According to r²SCAN, NiFe$_{3}$As$_{2}$ (Pmc2$_{1}$, No. 26) has a net magnetic moment μ of 0.00 μB per atom.
According to r²SCAN, Sr4PtZn3 (Pmm2) has an average Sr Bader charge of 1.25 e, an average Pt Bader charge of -1.86 e and an average Zn Bader charge of -1.04 e.
At the r²SCAN+U level, MoO$_{5}$S (P$\bar{1}$, No. 2) shows a C11 of 120 GPa, a C12 of 49.3 GPa, a C13 of 65.6 GPa, a C22 of 108 GPa, a C23 of 55.7 GPa and a C33 of 209 GPa.
At the r²SCAN+rVV10 level, Ba$_{8}$As$_{5}$S (I$\bar{4}$, No. 82) shows a free-carrier plasma frequency of 1.22 eV, a root-mean-square Fermi velocity of 1.49 ×10⁵ m/s, a ρ·λ of 56.5 ×10⁻¹⁶ Ω m², a ħω_p,min of 1.20 eV, a maximum plasma energy ħω_p of 1.26 eV and a resistivity × MFP along the best axis of 51.6 ×10⁻¹⁶ Ω m².
Measurements on InS (Pnnm) find a volume of 23.29 Å³/atom (diffraction). At the r²SCAN level, InS (R-3m) shows an average volume per atom of 23.8 Å3/atom.
At the HSE06 level, RhFeCa$_{3}$O$_{6}$ (R$\bar{3}$c, No. 167) shows a maximum absolute site-projected moment within Fe spheres of 4.00 μB and a maximum absolute site-projected moment within O spheres of 0.12 μB.
At the r²SCAN level, CsSeO$_{2}$Cl (P2$_{1}$/m, No. 11) shows a nearest-neighbour Se–O distance of 1.64 Å, a nearest-neighbour Se–Cl distance of 2.53 Å and a nearest-neighbour Cs–O distance of 3.20 Å.
According to r²SCAN+rVV10, MnBi$_{2}$K$_{3}$Se$_{6}$ (C2/m, No. 12) has a calculated E$_{g}$^SOC of 0.00 eV.